C15 Zn₂Zr [No. 227] | r²SCAN0 | formation enthalpy -0.4 eV per atom [measured: formation enthalpy -148 kJ/mol (298 K)]
CuDyGe [No. 186] | revTPSS | formation enthalpy -0.7 eV per atom
B2 ScCu [Pm-3m] | vdW-DF-cx | formation enthalpy -0.3 eV per atom
jeppeite (Ti₆K₂O₁₃) | vdW-DF3-opt2 | formation enthalpy -3.1 eV per atom
CuP₂ [No. 14] | RPBE | formation enthalpy -0.1 eV per atom [measured: formation enthalpy -29 kcal/mol (298 K)]
Mo2N [I41/amd] | r²SCAN0 | formation enthalpy -0.2 eV per atom [measured: formation enthalpy -81.9 kJ/mol, or -0.283 eV per atom (at 298 K, by combustion calorimetry)]
Er₂Ba₃P₄S₁₆ [No. 60] | r²SCANh | formation enthalpy -1.4 eV per atom
HfAu2 [I4/mmm] | PBE+D3 | formation enthalpy -0.6 eV per atom
MnLuO₃ [No. 185] | BLYP | formation enthalpy -2.8 eV per atom
Cs2Hg3S4 [Ibam] | r²SCAN+rVV10, corrected for spin-orbit coupling | formation enthalpy -0.8 eV per atom
Ag₂GeS₃ [No. 36] | optB86b-vdW | formation enthalpy -0.2 eV per atom [measured: formation enthalpy -198 kJ/mol, or -0.342 eV/atom (298 K, EMF)]
O'3-NaNiO2 [C2/m] | PBE0 | formation enthalpy -1.4 eV per atom